At the LDA level, trigonal NaIrTe2 in P-3m1, #164 shows a calculated smallest direct gap of 0.639 eV.
According to WC, cubic Pb2AlNbO6 in Fm-3m, #225 has a calculated smallest direct gap of 2.606 eV.
According to r2SCAN0, half-Heusler ScRhTe has a calculated smallest direct gap of 1.958 eV.
At the B1WC level, orthorhombic SrSnSSe in Pmm2, #25 shows a calculated smallest direct gap of 0.978 eV.
According to LDA, tetragonal Ge2C3 in I-4m2, #119 has a calculated smallest direct gap of 0.929 eV.
According to r2SCAN+D3(BJ)-ATM, tetragonal KAlGeO4 in I-4, #82 has a calculated smallest direct gap of 4.889 eV.
At the HSEsol level, Ca2SF2 in P-3m1 (+4.5% shear strain between [0001] and [1-100]) shows a calculated smallest direct gap of 4.633 eV, an energy relative to the unstrained structure of 5.532 meV per atom and a shear component of the stress tensor of 2.319 GPa.
According to WC, orthorhombic AgCNSe in Pnnm, #58 has a calculated smallest direct gap of 1.977 eV.
According to SCAN+rVV10, tetragonal Cs2TeO4 in I4/mmm, #139 has a calculated smallest direct gap of 2.239 eV.
According to WC, monoclinic MgZnHfTiN4 in P2/m, #10 (biaxially strained by +2.4% in the (001) plane) has a calculated smallest direct gap of 0.763 eV.
According to HSE06, tetragonal MgSnN2 in I-42d, #122 has a calculated smallest direct gap of 2.191 eV. Experiment gives MgSnN2 (alloy, Fm-3m) a band gap of 2.3 eV.
At the PBEsol level, BaPb3O4 in I4mm (remark: doubtful: it relaxed to a cell whose proportions differ from the given one's by over 8%) shows a calculated smallest direct gap of 2.044 eV.
At the HSE06 level, trigonal Hf2N2Se in P-3m1, #164 shows a calculated smallest direct gap of 2.816 eV.
According to r2SCAN, hexagonal AuCoO2 in P63/mmc, #194 has a calculated smallest direct gap of 1.484 eV.
According to HSE06+D3(BJ), CdI2-type SiS2 in P-3m1, #164 (under 4.5 GPa pressure) has a calculated smallest direct gap of 2.887 eV.
At the N12-SX level, tetragonal BaMgNF in P4/nmm, #129 shows a calculated smallest direct gap of 3.603 eV.
At the GW (G₀W₀@r2SCAN) level, tetragonal ordered Mg0.5Zn0.5O in P-4m2, #115 (under 1.5 GPa pressure) shows a calculated smallest direct gap of 4.178 eV. In experiments on Mg0.5Zn0.5O (alloy, P63mc), the band gap is 4.5 eV (film).
At the HSE06 level, CsAgSnCl6 in P312 (+6.75% shear strain between [11-20] and [1-100]) shows a calculated smallest direct gap of 3.301 eV.
At the GW (G₀W₀@r2SCAN) level, orthorhombic ScGaAlN3 in Imm2, #44 (under 7.5 GPa pressure) shows a calculated smallest direct gap of 3.596 eV.
At the r2SCANh+SOC level, MgZnIn4O8 in F-43m (-1.5% uniaxial strain along [111]) shows a calculated smallest direct gap of 3.085 eV.
At the PBEsol level, Cd2Zn3Se5 in R3m (on the lattice of Mg2Zn3Se5) shows a calculated smallest direct gap of 0.741 eV.
At the DD-RSH-CAM level, monoclinic CH5NO2 in Pc, #7 shows a calculated smallest direct gap of 10.10 eV.
At the MS1 level, monoclinic Tl2BaCd2O4 in C2/m, #12 shows a calculated smallest direct gap of 1.383 eV.
At the r2SCAN+D3(BJ)-ATM level, orthorhombic Ca2CdO3 in Immm, #71 shows a calculated smallest direct gap of 1.472 eV.